{"compound": "ScZrRuFe", "space_group": "F-43m", "method": "hybrid DFT (HSE06)", "calculated bandgap [eV]": 0.0}
{"compound": "La2RuFeSi4", "space_group": "Amm2", "method": "hybrid DFT (HSE06)", "calculated bandgap [eV]": 0.0}
{"compound": "Ti3TaIn2", "space_group": "P-3m1", "method": "r²SCAN+SOC", "calculated bandgap [eV]": 0.0}
{"compound": "ThOsSi3", "space_group": "I4mm", "method": "hybrid DFT (HSE06)", "calculated bandgap [eV]": 0.0}
{"compound": "L21 YAg2In", "method": "HISS", "calculated bandgap [eV]": 0.0}
{"compound": "Hf4AuGeN2", "space_group": "P-6m2", "system": "(11-20) facet, 6.4 Å film", "method": "hybrid DFT (HSE06)", "calculated bandgap [eV]": 0.0}
{"compound": "RhSb3Se6S2", "space_group": "C2/m", "method": "rMS-RPBEl", "calculated bandgap [eV]": 0.0}
{"compound": "W2ReS4Se2", "space_group": "Cm", "method": "SG4", "calculated bandgap [eV]": 0.0}
{"compound": "Ni3AuSb8", "space_group": "R-3", "system": "(0001) facet, 10.9 Å film", "method": "DFT (PBEsol)", "calculated bandgap [eV]": 0.0}
{"compound": "V3SiC", "space_group": "Pnma", "system": "(001) facet, 16.7 Å film", "method": "DFT (r2SCAN)", "calculated bandgap [eV]": 0.0}
{"compound": "ordered Ta0.5Nb0.5TiAl2", "space_group": "I4/mmm", "method": "DFT (r2SCAN)", "calculated bandgap [eV]": 0.0}
{"compound": "TaW2Mo", "space_group": "F-43m", "system": "(110) facet, 9.0 Å film", "method": "hybrid DFT (HSE06)", "calculated bandgap [eV]": 0.0}
{"compound": "KLiZnTe2", "space_group": "C2/m", "method": "HSE12", "calculated bandgap [eV]": 2.6}
{"compound": "CaCoNiSi2", "space_group": "I-4m2", "system": "(100) facet, 3.9 Å film", "method": "hybrid DFT (HSE06)", "calculated bandgap [eV]": 0.0}
{"compound": "SrMnRhGe2", "space_group": "I-4m2", "system": "(100) facet, 8.2 Å film", "method": "hybrid DFT (HSE06)", "calculated bandgap [eV]": 0.0}
{"compound": "bcc Mo", "method": "MS2", "calculated bandgap [eV]": 0.0, "observed": "band gap = 0 eV (a metal, no gap)"}